DFT results

TaMoCN in P3m1 / LDA (VWN) / calculated electronic band gap: 0.00 eV
Sc2AlGaSiO8 in Cm / MACE-MPA-0 (machine-learned potential) / volume: 10.7 A^3/atom
AgBiO2 in Pmc21, under biaxial strain of -2% in the (001) plane / PBE / calculated direct band gap: 0.979 eV
Co4HfZrSi4 in C2/m, biaxially strained by -2.4% in the (001) plane, cell otherwise fixed / PBEsol / N(E) within ~0.2 eV of E_F: 0.490 states/eV per atom / strain energy E_s: 24.72 meV/atom / direction-averaged in-plane stress σ_ip (positive for tension): -13.06 GPa
příbramite (copper antimony diselenide) in Pnma / PBE / volume: 24.6 A^3/atom
Sc3Co2Ge3 in Cmcm, -2% biaxial strain in the (001) plane / PBEsol / N(E) within ~0.4 eV of E_F: 0.641 states/eV per atom / strain energy E_s: 9.317 meV/atom / direction-averaged in-plane stress σ_ip (positive for tension): -4.533 GPa
Cd2TiSnO6 in R3, biaxially strained by +2% in the (0001) plane, cell otherwise fixed / PBEsol (remark: doubtful) / hole effective mass m_h* harmonically averaged over directions: 1.404 m_0
Cs2AuSbI6 in P4/mmm / LDA (remark: doubtful: it includes the strain energy of another functional's geometry) / E_form: -1.02 eV/atom
Ga2Al3P2As3 in R3m / PBEsol / conduction-band effective mass: 0.33 m_0
β-copper(I) chloride, under biaxial strain of -1% in the (0001) plane / GFN1-xTB (tight binding) / lowest optical phonon frequency at Γ (imaginary shown as negative): 50.99 cm-1
CoPd in R-3m, -1.5% strain along the [0001] axis, no transverse cell relaxation / RPBE / magnetic moment: 1.07 μ_B/atom; vs experiment: unstrained CoPd (Fm-3m): saturation moment per atom = 1.16 μB (extrapolated to 0 K and infinite field, magnetic induction)
Ti2VMn2Zn3 in Amm2, +1% biaxial strain in the (001) plane / PBEsol (remark: doubtful) / largest Ti–ligand distance in the first coordination shell: 3.194 Å / relative change in the (001) interplanar spacing: -1.471 %
Cs2RbI3 in I4/mmm, uniaxially strained by +3% along [001] / PBE+D3(BJ) / strain energy E_s: 3.432 meV/atom / uniaxial normal stress (compression negative): 0.630 GPa
SiGe in Imm2 / PBE / volume: 22.0 A^3/atom
cubic lanthanum cobaltite, at a pressure of 7.5 GPa / PBEsol / calculated electronic band gap: 0.00 eV; vs experiment: LaCoO3 (R-3c) at ambient pressure: band gap = 0.3 eV (at an unstated temperature, by optical conductivity)
GeSb2S4, free-standing 2D crystal / HSE03 (remark: doubtful) / electron affinity χ: 4.81 eV
MoNi3Ge2Si2 in Pm / PBE / mass per unit volume: 7.124 g cm⁻³ / ⟨d_NN⟩: 2.389 Å / a-axis length: 5.609 Å / cell length b: 3.156 Å / lattice constant c: 6.234 Å / cell angle beta (conventional cell): 90.67 °
MgBeO2 in P3m1, uniaxially strained by +1.5% along [1-100] / HSE06@PBE / calculated direct band gap: 6.260 eV
magnesium silicon nitride in P3m1, at a pressure of 12 GPa / PBEsol / a-axis length: 3.019 Å / lattice constant c: 5.158 Å / mass per unit volume: 3.279 g cm⁻³ / ⟨d_NN⟩: 1.757 Å; vs experiment: MgSiN2 (Pna21) at ambient pressure: density = 3.12 g/cm³ (X-ray density, X-ray powder diffraction)
HfZr2CN2 in C2/c / r2SCAN (remark: doubtful: it includes the strain energy of another functional's geometry) / energy relative to the ordered Imm2 structure: -1.696 meV/atom
Rb2Pd3S4 in Fmmm, cell parameters taken from Rb2Pt3S4 / PBEsol / ⟨d_NN⟩: 2.592 Å / mean distance d_avg of the 4 nearest atoms from the Pd site: 2.352 Å
MgSnO2 in Pm / HSE06 / calculated direct band gap: 2.918 eV
Ti4Ta3VC8 in C2/m / r2SCAN / smallest first-neighbour distance of tantalum: 2.195 Å / largest Ta–ligand distance in the first coordination shell: 2.198 Å
MoSn2 in I4/mmm / PBEsol / incompressibility: 138 GPa